formula; space group; system; method; remark; result; experiment
CaTi2O4-type Al₂MgO₄; -; titanium incorporated on the aluminum sublattice, 1 in 12; DD-PBE0; -; "calculated largest gap near EF 5.134 eV; calculated HOMO-LUMO gap 5.134 eV; cell spin magnetic moment 1 μB; maximum local spin moment 0.869 μB"; -
BiCu₂KCl₆; R3̄, rhombohedral; neutral vacancy on the bismuth sublattice, 40-atom cell; r2SCAN+D4; -; "calculated largest gap near EF 2.224 eV; calculated HOMO-LUMO gap 0.049 eV"; -
ZrHf₃S₂Se₆; P3m1, trigonal; nitrogen incorporated on the sulfur sublattice (site 1 of 2), 1 in 8; HSE06+D3(BJ); -; "calculated largest gap near EF 0.824 eV; calculated HOMO-LUMO gap 0.000 eV"; -
2H-CuYO₂; -; gold incorporated on the copper sublattice, 1 in 8; r2SCAN+rVV10; -; "calculated largest gap near EF 2.827 eV; calculated HOMO-LUMO gap 2.827 eV"; undoped CuYO2 (phase not stated): optical gap 3.5 eV
ZnSe; R3m, rhombohedral; silver incorporated on the zinc sublattice (site 1 of 3), 1 in 12; DFT (PBEsol); -; "calculated largest gap near EF 1.003 eV; calculated HOMO-LUMO gap 0.000 eV"; undoped ZnSe (F-43m): band gap 2.82 eV
MgIn2GeO6; R3; -; evGW@r2SCAN; -; "calculated largest gap near EF 4.196 eV; calculated HOMO-LUMO gap 4.196 eV"; -
GeAl2O4; Ama2; neutral Ge interstitial, 42-atom cell; DD-r2SCANH; -; "calculated largest gap near EF 3.917 eV; calculated HOMO-LUMO gap 3.917 eV"; -
Zn₅CdS₅Se; Cm, monoclinic; phosphorus incorporated on the sulfur sublattice (site 1 of 5), 1 in 15; hybrid DFT (HSE06); -; "calculated largest gap near EF 2.089 eV; calculated HOMO-LUMO gap 0.000 eV"; -
AlLiSe₂; I4̄2d, tetragonal; -; mTASK; -; "calculated largest gap near EF 5.194 eV; calculated HOMO-LUMO gap 5.194 eV"; AlLiSe2 (Pna21): band gap 3.6 eV (powder, optical band gap)
InAl2B2As5; R3m; Ge substituting for As (site 3 of 5), 1 in 15; hybrid DFT (HSE06); -; "calculated largest gap near EF 0.259 eV; calculated HOMO-LUMO gap 0.000 eV"; -
pyrite PtN₂; -; tantalum incorporated on the platinum sublattice, 1 in 8; hybrid DFT (HSE06); doubtful; calculated largest gap near EF 0.437 eV; -
Mg₂SiO₄; P3̄m1, trigonal; sodium incorporated on the magnesium sublattice (site 1 of 2), 1 in 12; GAM; -; "calculated largest gap near EF 4.663 eV; calculated HOMO-LUMO gap 0.000 eV"; undoped Mg2SiO4 (Pnma): optical gap 8.4 eV (optical absorption and reflectivity)
AlGa₂In₃As₆; P2, monoclinic; lead incorporated on the indium sublattice (site 2 of 2), 1 in 6; hybrid DFT (HSE06); -; "calculated largest gap near EF 0.248 eV; calculated HOMO-LUMO gap 0.000 eV"; -
SrKSb; P6₃/mmc, hexagonal; calcium incorporated on the potassium sublattice, 1 in 16; r2SCAN+rVV10; -; "calculated largest gap near EF 0.702 eV; calculated HOMO-LUMO gap 0.000 eV"; -
ZnHg₂CdTe₄; P4̄2m, tetragonal; neutral mercury-on-cadmium antisite, 32-atom cell; r2SCAN50; -; "calculated largest gap near EF 3.095 eV; calculated HOMO-LUMO gap 3.095 eV"; -
Zn₂PBr; P4̄m2, tetragonal; selenium incorporated on the bromine sublattice, 1 in 8; hybrid DFT (HSE06); -; "calculated largest gap near EF 2.281 eV; calculated HOMO-LUMO gap 0.000 eV"; -
Sn₃Ge₃S₂Te₄; Cm, monoclinic; antimony incorporated on the tellurium sublattice (next to 5 Ge and 1 Sn), 6.25% Sb; TASK; -; "calculated largest gap near EF 0.450 eV; calculated HOMO-LUMO gap 0.000 eV"; -
Nb₂Cu₃O₈; P1̄, triclinic; gold incorporated on the copper sublattice (site 1 of 2), 1 in 6; hybrid DFT (HSE06); "not the ground state; doubtful"; calculated largest gap near EF 1.557 eV; Nb2Cu3O8 (P-1): band gap 2.5 eV (film, 145 nm, 295 K, UV-vis absorption edge)
BaCa2MgSi2O8; P-3; Ag substituting for Ca, 1 in 6; r2SCAN0; -; "calculated largest gap near EF 5.034 eV; calculated HOMO-LUMO gap 2.027 eV; cell spin magnetic moment 1 μB; maximum local spin moment 0.538 μB"; -
ZnCd₇Se₅Te₃; P3m1, trigonal; -; hybrid DFT (HSE06); -; "calculated largest gap near EF 0.931 eV; calculated HOMO-LUMO gap 0.931 eV"; -
K4NaAt5; R-3m; Te substituting for At (site 2 of 3), 1 in 15; HSEsol; -; "calculated largest gap near EF 1.879 eV; calculated HOMO-LUMO gap 1.167 eV; cell spin magnetic moment 1 μB; maximum local spin moment 0.558 μB"; -
Cd₃SeTe₂; Cc, monoclinic; antimony incorporated on the selenium sublattice, 1 in 6; BEEF-vdW; doubtful: the moment doesn't fit the electron count, so bands are partly filled on this k-mesh; "calculated largest gap near EF 0.361 eV; calculated HOMO-LUMO gap 0.000 eV"; -
NaH₂I; P2₁/m, monoclinic; -; rev-vdW-DF2; -; "calculated largest gap near EF 4.305 eV; calculated HOMO-LUMO gap 4.305 eV"; -
Al₃GaSb₄; Cc, monoclinic; -; DD-RSH-CAM; -; "calculated largest gap near EF 1.569 eV; calculated HOMO-LUMO gap 1.569 eV"; -